Within vdW-DF-cx, Si substituting for Ga (site 3 of 4) in Ga4Se3S (P3m1) (25% Si) (remark: doubtful) is found to have a total spin magnetic moment of the cell of 0.125 μ_B and a largest atomic spin magnetic moment of 0.024 μ_B.
MnP-type PdGe (Pnma) was studied in optB88-vdW, where its calculated bandgap energy equals 0.0 eV.
Within PET-OMAD-S (machine-learned potential), Ta2NbTe6 (Cm) is found to have an E_f of -0.4 eV per atom.
Within r2SCAN+rVV10, the (010) surface plane of W3GeSi5 (Fmm2) (film 20.7 angstroms in thickness) is found to have a near-Fermi-level density of states (DOS, window half-width ≈ 0.2 eV) of 0.328 states/eV per atom.
The (010) surface plane of CdHgZnS3 (Imm2) (film 5.9 angstroms in thickness) was studied in PBE+D3(BJ), where its calculated bandgap energy equals 1.5 eV.
Within HSE06@PBE, a (100) film of Al2O3 (about 12 Å thick) is found to have a calculated minimum vertical band gap of 6.335 eV.
A neutral B interstitial (B_i) in CrSe2 (P63/mmc) (24-atom supercell at +1% equibiaxial strain parallel to (0001), Se-rich growth conditions) was studied in SevenNet-0 (machine-learned potential) (remark: doubtful: it includes the strain energy of another functional's geometry), where its defect formation energy equals 1.4 eV.
Within revPBE+D3(BJ), a sheet of α-SnO (P4/nmm) (1 layer) is found to have a calculated minimum vertical band gap of 3.230 eV. In the lab, bulk SnO (P4/nmm) shows a smallest direct gap of 2.5 eV.
The (11-20) surface plane of Zn5S3Se2 (R3m) (film 5.8 angstroms in thickness) was studied in PBEsol, where its surface formation energy equals 0.5 J m-2.
Within PBE+U, tetragonal zircon BiVO4 (I41/amd) is found to have a volume per atom of 15 Å³ per atom. In experiments on it, the volume is 14.63 Å³/atom (diffraction).
Within PBE, Pb2ZrTiO6 (P4/mmm) is found to have a ρ of 7.945 g/cm³, a mean nearest-neighbour (NN) spacing of 2.174 angstrom, a lattice constant a of 5.749 angstrom, a unit-cell parameter c of 4.108 angstrom and an average distance from Pb to its 12 nearest neighbors of 2.885 angstrom.
Cd replacing Ga (Cd_Ga) in InGaZnO4 (R3m) (1 of 4 replaced) was studied in PET-OMat-S (machine-learned potential), where its energy of substitution equals 3.5 eV.
Within PBE, the (10-11) surface plane of GeBi2S2Te2 (R-3m) (film 10.6 angstroms in thickness) is found to have a surface formation energy of 0.1 J m-2.
The (010) surface of Ga3AlAs4 (Cm) (10.2 Å film) was studied in HSE06@PBE, where its calculated bandgap energy equals 1.4 eV. Experimentally, Ga0.75Al0.25As (alloy, F-43m) has a band gap of 1.81 eV (film, 300 K, direct, reflectivity).
Within PBEsol, Hg replacing Al (Hg_Al) (next to 6 Al and 6 Ti) in TiNbAlC (P-6m2) (1 of 8 replaced) is found to have a near-Fermi-level density of states (DOS, window half-width ≈ 0.4 eV) of 0.348 states/eV per atom.
The (001) surface plane of pyrite-type SnO2 (Pa-3) (film 5.2 angstroms in thickness) was studied in PBEsol, where its valence band maximum below the vacuum level equals 7.4 eV. Experiment gives SnO2 (P42/mnm) an ionisation energy of 7.9 eV.
Within PBE+D3(BJ), a sheet of As (Cmce) (1 layer) is found to have a cleavage energy of 0.6 J m-2.
Al8P4Sb3As (R3m) was studied in SevenNet-l3i5 (machine-learned potential), where its volume per atom equals 24 Å³ per atom.
MgHgSeTe (R3m) was studied in PW91 (remark: doubtful: it includes the strain energy of another functional's geometry), where its E_f equals -0.6 eV per atom.
HfPbSi4N8 (P1) was studied in PBEsol (remark: doubtful: it includes the strain energy of another functional's geometry), where its E_f equals -0.7 eV per atom.
Fe3NiAsP (Pmn21) was studied in WC, where its near-Fermi-level density of states (DOS, window half-width ≈ 0.4 eV) equals 0.826 states/eV per atom, its spin polarisation in the vicinity of the Fermi level equals -44.28 % and its largest atomic spin magnetic moment equals 1.629 μ_B.
The (110) surface plane of rock-salt SrS (Fm-3m) (film 12.8 angstroms in thickness) was studied in LDA, where its surface formation energy equals 1.1 J m-2.
BaSrZr2O6 (Fm-3m) was studied in PBE (remark: doubtful), where its directionally averaged hole effective mass (harmonic mean) equals 1.264 m₀.
S replacing I (S_I) in a sheet of ZnI2 (1 of 24 replaced) was studied in r2SCAN, where its lattice constant a equals 4.138 angstrom, its z_max − z_min of the atomic positions equals 3.571 angstrom, its average bond length at the dopant site (2 nearest neighbors) equals 2.285 angstrom and its per-atom area change ΔA/A_0 equals -1.796 %.
Within HSE06, the (10-10) surface plane of CrF3 (R-3c) (film 7.1 angstroms in thickness) is found to have an electron affinity χ of 5.2 eV.
Within LDA, Li3PSeS3 (Cm) is found to have a G_Hill of 12.21 GPa, a VRH-averaged elastic modulus E of 32.99 GPa, a highest zone-center phonon frequency of the computed cell of 533.6 cm⁻¹, a Li3PS4–Li3PSe4 mixing energy (I-42m endmembers as reference) of 1.873 meV atom⁻¹, a VRH Poisson's ratio of 0.351 and a longitudinal sound speed in the polycrystalline material of 4.635 km s⁻¹.
S replacing Cl (S_Cl) in Na2HCl (R-3m) (in-plane biaxial strain of -0.8%, (0001) orientation (pseudocubic {111}), 1-in-7 substitution) was studied in PBEsol, where its lattice constant a equals 3.692 angstrom, its unit-cell parameter c equals 18.54 angstrom, its average bond length at the dopant site (6 nearest neighbors) equals 2.759 angstrom and its change in average atomic volume equals 0.767 %.
Within r2SCAN, the (11-20) surface plane of InGa4As4Sb (R3m) (film 6.2 angstroms in thickness) is found to have an electron affinity χ of 4.7 eV.
Within HSEsol, a two-dimensional structure of As2S3 is found to have a valence band maximum below the vacuum level of 6.7 eV.
Within PBE, Al substituting for Ge (site 3 of 3) in Ni4SiGe3 (Pm) (16.7% Al) (remark: doubtful) is found to have a lattice constant a of 5.363 angstrom, a lattice parameter b of 3.418 angstrom and a unit-cell parameter c of 5.798 angstrom.
Ti replacing In (Ti_In) in InSb (Cmc21) (doped with 12.5% titanium and biaxially strained by +3.6% in the (11-20) plane) was studied in PBE, where its total spin magnetic moment of the cell equals 0.969 μ_B and its largest atomic spin magnetic moment equals 0.816 μ_B.
Within PBE, Pd2Au3Cu2Si3 (P2/m) (remark: doubtful: it includes the strain energy of another functional's geometry) is found to have an E_f of -0.1 eV per atom.